crystal & symmetry & case & experimental value & functional & remark & result \\
\hline
InSb$_2$S$_4$Cl & No. 12 & lattice parameters and atomic positions from r2SCAN+rVV10 & band gap = 1.8 eV (UV-vis diffuse reflectance) & B3LYP & - & calculated least direct gap 2.66 eV \\
rhombohedral praseodymium orthoaluminate & - & - & - & HSE06+D3 & 4f levels left out & calculated band gap 5.51 eV \\